Calculated properties

| compound | symmetry | system | theory | remark | result | experiment |
|---|---|---|---|---|---|---|
| ordered Sc₀.₆Ga₀.₄N | C2/m | on the lattice of Sc3In2N5 | GW (G0W0@r2SCAN) | - | theoretical direct gap Eg,dir 2.588 eV | - |
| LaO₂ | C2/m | - | DFT (r2SCAN) | - | theoretical direct gap Eg,dir 4.208 eV | - |
| Ga3Al2As3P2 | Cm | +2.25% shear strain between [001] and [010] | hybrid DFT (HSE06) | - | theoretical direct gap Eg,dir 2.123 eV; elastic strain energy 2.157 meV per atom; shear stress 1.402 GPa | - |
| LiSc₂NbO₆ | R3 | +4.5% biaxial strain in the (0001) plane, other dimensions held | hybrid DFT (HSE06) | - | theoretical direct gap Eg,dir 5.397 eV; elastic strain energy 48.32 meV per atom; average of the two in-plane principal stresses (tension taken as positive) 13.62 GPa | - |
| scheelite-type BaMoO₄ | I4₁/a | - | DD-r2SCANH | - | theoretical direct gap Eg,dir 6.840 eV | optical gap = 4.5 eV (scheelite, powder, ball-milled 5 h at 500 rpm, crystallite size 24 nm, UV-Vis absorption) |
| Ag2CdSiSe4 | I-42m | - | HLE17 | - | theoretical direct gap Eg,dir 1.319 eV | - |
| MgCd₅S₆ | Cm | -2.4% biaxial strain in the (010) plane | DD-RSH-CAM | - | theoretical direct gap Eg,dir 3.008 eV | - |
| AuGaSe2 | P42/m | - | hybrid DFT (HSE06) | - | theoretical direct gap Eg,dir 3.797 eV | - |
| B₂AsSb | P4̄m2 | -2.25% uniaxial strain along [001], other dimensions held | DFT-PBEsol | - | theoretical direct gap Eg,dir 0.701 eV | - |
| IrSnTe | P2₁/c | -4.5% biaxial strain in the (001) plane | HISS+SOC | - | theoretical direct gap Eg,dir 1.348 eV; elastic strain energy 89.65 meV per atom; average of the two in-plane principal stresses (tension taken as positive) -15.27 GPa | - |
| Pb3SSe2 | C2/m | - | DFT-PBEsol | - | theoretical direct gap Eg,dir 0.189 eV | - |
| Rb2Pt3Te4 | Fmmm | on the lattice of Cs2Pt3Te4 | DFT (r2SCAN) | - | theoretical direct gap Eg,dir 1.325 eV | - |
| Cd₃Mg₃S₅Te | P3m1 | - | r2SCAN+D4 | - | theoretical direct gap Eg,dir 0.645 eV | - |
| CsPbBr₃ | Cmcm | - | HISS+SOC | - | theoretical direct gap Eg,dir 3.099 eV | - |
| GeSi₁₁ | Pmm2 | - | hybrid DFT (HSE06) | - | theoretical direct gap Eg,dir 1.289 eV | - |
| ordered Ga₂CS₀.₅Se₀.₅ | I4̄ | - | hybrid DFT (HSE06) | - | theoretical direct gap Eg,dir 2.251 eV | - |
| anticotunnite Li₂O | - | +1% uniaxial strain along [010] | DFT-PBEsol | - | theoretical direct gap Eg,dir 5.571 eV | - |
| GaAl₂As₂Bi | Cm | - | mTASK | - | theoretical direct gap Eg,dir 1.294 eV | - |
| CuAl₂Se₃I | Cm | at 2 GPa | hybrid DFT (HSE06) | - | theoretical direct gap Eg,dir 2.483 eV | - |
| HfTiN2O | I4mm | - | HSE12 | - | theoretical direct gap Eg,dir 2.926 eV | - |
| GeO | Imm2 | at 2 GPa | hybrid DFT (HSE06) | - | theoretical direct gap Eg,dir 2.908 eV | - |
| SrWO₄ | P2/c | - | hybrid DFT (HSE06) | - | theoretical direct gap Eg,dir 4.921 eV | - |
| LiSr₂CuO₄ | P4/mmm | - | hybrid DFT (HSE06) | - | theoretical direct gap Eg,dir 2.305 eV | - |
| ordered HgTeSe₁.₅S₀.₅ | Cm | +1.5% biaxial strain in the (001) plane | CAM-B3LYP+SOC | - | theoretical direct gap Eg,dir 3.637 eV | - |
| ordered GaP₀.₅Sb₀.₅ | Pmc2₁ | on the lattice of Al2PSb | PBEsol+D3 | doubtful: the gap is so narrow that the bands may be crossed or inverted | theoretical direct gap Eg,dir 0.137 eV | - |
| FrCu₃S₂ | P3̄m1 | - | r2SCAN+SOC | - | theoretical direct gap Eg,dir 1.909 eV | - |
| Ga₂TaAsO₈ | Cmmm | - | LC-ωPBE | - | theoretical direct gap Eg,dir 8.652 eV | - |
| BaHgSe₂ | Amm2 | +2% uniaxial strain along [100], other dimensions held | hybrid DFT (HSE06) | - | theoretical direct gap Eg,dir 2.006 eV | unstrained BaHgSe2 (Pmc21): band gap = 1.56 eV (optical diffuse reflectance spectroscopy) |
| MgAlGaSnAs4 | I-4 | at 3 GPa | HISS | - | theoretical direct gap Eg,dir 2.262 eV | - |
| Al₄NP₂As | R3m | on the lattice of Ga4NP2As | r2SCAN0 | - | theoretical direct gap Eg,dir 1.528 eV | - |
| Cu₆SnTeSe₄S₄ | Imm2 | - | hybrid DFT (HSE06) | doubtful | theoretical direct gap Eg,dir 0.624 eV | - |
| KLiMgSe₂ | I4̄m2 | - | r2SCAN0 | - | theoretical direct gap Eg,dir 4.666 eV | - |